Simulation summary

TaNi2 (space group I4/mmm)
functional: MACE-MPA-0 (machine-learned potential)
V/N: 13.4 Å³ per atom
experiment: volume 13.23 Å³/atom (diffraction)

NiPtCu₆ (space group #225)
functional: PET-OMat-S (machine-learned potential)
V/N: 12.2 Å³ per atom

zinc-blende AgBr, biaxial ε∥ = +0.5%, (001) plane
functional: DFT-PBE
V/N: 31.4 Å³ per atom
experiment: unstrained AgBr (Fm-3m): volume 24.04 Å³/atom (diffraction)

beta-NiMn
functional: DFT-PBEsol
V/N: 11.8 Å³ per atom
experiment: volume 13.23 Å³/atom (diffraction)

IrCo (space group R-3m), -1.2% uniaxial strain along [0001]
functional: MACE-MPA-0 (machine-learned potential)
V/N: 12.9 Å³ per atom

Cu₃In₂GaO₆ (space group #164)
functional: MACE-MPA-0 (machine-learned potential)
V/N: 13.4 Å³ per atom

Sc₃InAlN₅ (space group #8), biaxial ε∥ = +3.6%, (100) plane
functional: SevenNet-l3i5+D3(BJ) (machine-learned potential)
V/N: 11.5 Å³ per atom

Cu₂Zn₃O₅ (space group #44)
functional: DFT-PBE
V/N: 12.1 Å³ per atom